DFT results

Crystal & Symmetry & System & Method & Remark & Result & observed \\
\hline
zinc-blende boron phosphide & F$\bar{4}$3m & - & GFN1-xTB (tight binding) & - & B$_0$ 163 GPa & bulk modulus 170 GPa (zincblende) \\
Pt$_3$TiS$_6$Se$_2$ & P3m1 & -2.4% equibiaxial strain in (0001) & PBE+D3(BJ) & - & cell volume per atom 18.4 Å3/atom & - \\
intermetallic Ba$_3$SrBi$_2$ & Immm & - & DFT (LDA) & - & density of states within about 0.2 eV of the Fermi energy 0.374 states/eV per atom & - \\
LiAgNiTe$_2$ (lithium silver nickel telluride) & C2/m & - & PET-OMat-S (machine-learned potential) & without LO-TO splitting & highest-frequency Γ mode without LO–TO splitting 446 cm⁻¹ & - \\
TaCrMo$_2$P$_4$ (tantalum chromium molybdenum phosphide) & Pmm2 & - & DFT (PBEsol) & - & cell volume per atom 14.0 Å3/atom & - \\
BaSrZr$_2$O$_6$ (barium strontium zirconium oxide) & Imm2 & uniaxial [001] strain of -1.2% & DFT (PBE) & - & energy relative to the unstrained structure 1.528 meV atom⁻¹; uniaxial tensile stress (negative in compression) -2.701 GPa & - \\
SnSiGe2 & P3m1 & - & PET-OMat-S (machine-learned potential) & - & cell volume per atom 25.8 Å3/atom & - \\
Nb4Ni3Zn5 & P63/mmc & - & DFT (PBE) & - & net magnetization 0.00 μ_B/atom & - \\
Nb4CP3 & Pmmm & at 15 GPa & PW91 & - & density of states within about 0.2 eV of the Fermi energy 0.525 states/eV per atom & - \\
Ba$_8$P$_4$OH$_2$ & I4/mmm & - & SevenNet-0 (machine-learned potential) & - & cell volume per atom 30.2 Å3/atom & - \\
CuGaSi (copper gallium silicide) & F$\bar{4}$3m & with the lattice vectors of AgGaSi & PET-OMat-S (machine-learned potential) & - & lowest zone-center optical phonon frequency (negative if imaginary) 35.38 cm⁻¹ & - \\
intermetallic CaPtGa & Pnma & - & DFT (r2SCAN) & - & lattice parameter a 7.094 Å; b-axis lattice constant 4.419 Å; c lattice constant 7.579 Å; volumetric mass density 8.522 g/cm3; average nearest-neighbor distance 2.722 Å; shortest Pt–X distance (X in the first shell) 2.595 Å & a = 7.184, b = 4.429, c = 7.595 Å (diffraction, on the paper's own axes) \\
Pd2GeSi & P21/m & - & DFT (PBE) & - & cell volume per atom 15.8 Å3/atom & - \\
CuZnO2 & P-4m2 & - & SevenNet-l3i5 (machine-learned potential) & without LO-TO splitting & highest-frequency Γ mode without LO–TO splitting 490 cm⁻¹ & - \\
Heusler InCo$_2$Fe & Fm$\bar{3}$m & +3% equibiaxial strain in (001) & DFT (PBEsol) & - & mean magnitude of the group velocity on the Fermi surface 4.946 10⁵ m/s; largest atomic spin magnetic moment 2.806 μB; energy relative to the unstrained structure 13.10 meV atom⁻¹; mean biaxial stress (tension positive) 5.558 GPa & - \\
vacancy-ordered double perovskite cesium platinum iodide & - & - & MACE-MPA-0+D3(BJ) (machine-learned potential) & - & cell volume per atom 41.7 Å3/atom & volume 38.59 Å³/atom (diffraction) \\
Cd$_2$MgSSe$_2$ & P$\bar{3}$m1 & - & DFT (PBE) & - & harmonic average of the effective mass of holes over crystal directions 0.400 mₑ; polycrystalline shear modulus in the Voigt-Reuss-Hill approximation 33.31 GPa; E$_{Hill}$ 85.27 GPa; c$_{11}$ 110.3 GPa; c$_{12}$ 41.11 GPa & - \\
AlAgSSe & Cc & - & DFT (PBE) & - & formation energy from the elements -0.71 eV per atom & - \\
TaWMo$_3$N$_5$ (tantalum tungsten molybdenum nitride) & P3m1 & - & DFT (PBEsol) & - & formation energy from the elements -0.65 eV per atom & - \\
SnGeSe2 & Pmc21 & +0.5% biaxial strain in the (001) plane & rev-vdW-DF2 & doubtful & electron effective mass 0.26 mₑ & - \\
intermetallic Sc$_2$Ag$_2$Sn & P4/mbm & - & PET-OMat-S (machine-learned potential) & without LO-TO splitting & highest-frequency Γ mode without LO–TO splitting 228 cm⁻¹ & - \\
HfSTe & P3m1 & - & DFT (LDA) & - & density of states within about 0.2 eV of the Fermi energy 0.266 states/eV per atom & - \\
InGaAl8As10 & Cm, #8 & - & GFN1-xTB (tight binding) & - & cell volume per atom 22.3 Å3/atom & - \\
In6Se5S & Cm & - & rev-vdW-DF2 & doubtful: the gap is so narrow that the bands may be inverted & harmonic average of the effective mass of holes over crystal directions 0.077 mₑ & - \\